Compound & Symmetry & Case & Method & Remark & Result & experiment \\
\hline
Ti5Te2Se2 & C2/m & (110) surface, 13.4 Å film & PBEsol & - & surface energy per unit area 1.4 J/m2 & - \\
ZrHfN$_{2}$I$_{2}$ & R3m & atomically thin sheet, 1-layer-thick film & LDA & doubtful & CBM depth below vacuum 4.4 eV & - \\
B33 NiZr(001) surface & - & film 12.2 angstroms in thickness & MACE-MPA-0 (machine-learned potential) & - & surface energy per unit area 1.7 J/m2 & - \\
ordered ThSi$_{0.5}$Ge$_{0.5}$(010) surface & Pmc2$_{1}$ & film 17.6 angstroms in thickness & PBEsol & - & electronic density of states near the Fermi level (within about 0.2 eV) 0.795 states/eV per atom & - \\
NiCo & P$\bar{6}$m2 & iridium-for-cobalt substitution, substituted fraction x = 1/18 & MACE-MPA-0 (machine-learned potential) & - & substitutional energy 0.2 eV & - \\
ordered Zr$_{0.25}$Ti$_{0.75}$O$_{2}$ & Cm & neutral native oxygen interstitial, 48-atom supercell & r2SCAN & - & calculated maximum gap around the Fermi energy 2.706 eV; calculated energy separation between the highest filled and lowest empty states 2.706 eV & - \\
SnZnPAs & Cc & - & PBE & without LO-TO splitting & highest phonon wavenumber at q = 0 (without LO–TO splitting) 318 cm⁻¹ & - \\
HfTi2N3 & P-3m1 & (10-10) surface, 5.4 Å film & PBE & - & average nearest-neighbor distance 1.959 Å; z$_{max}$ − z$_{min}$ of the slab's atomic positions 4.178 Å; separation of the closest pair of atoms 1.919 Å & - \\
TiSi$_{2}$ & - & (001)-oriented film, roughly 9 angstroms thick & SCAN & - & calculated electronic band gap 0.0 eV & - \\
Cd$_{2}$ZnSe$_{2}$Te(11$\bar{2}$0) surface & P3m1 & film 6.6 angstroms in thickness & MACE-MPA-0 (machine-learned potential) & - & surface energy per unit area 0.3 J/m2 & - \\
As$_{2}$Se$_{3}$ & - & neutral arsenic antisite on the selenium site (site 1 of 2) in a sheet, 30-atom supercell & PBE+D3(BJ) & - & E$_{vac}$ − E$_{VBM}$ 5.0 eV & - \\
Cd3SSeTe (100) & #44 & slab thickness = 8.9 Å & PBE & - & E$_{vac}$ − E$_{VBM}$ 5.4 eV & - \\
SnHfSi$_{2}$O$_{8}$ & I$\bar{4}$m2 & - & HSE06@PBE & - & calculated maximum gap around the Fermi energy 4.401 eV; calculated energy separation between the highest filled and lowest empty states 4.401 eV & - \\
SnCd$_{2}$O$_{4}$ & - & (010)-oriented film, ca. 10 Å thick, outermost cadmium exchanged for magnesium & PBEsol & - & E$_{vac}$ − E$_{VBM}$ 6.6 eV & - \\
Zn2AsBr & R3m & (11-20) surface, 4.0 Å film & HSE06 & - & CBM depth below vacuum 2.9 eV & - \\
rocksalt CsCl & - & - & PBEsol+D3(BJ) & - & volume 39 A^3/atom & volume 43.24 Å³/atom (diffraction) \\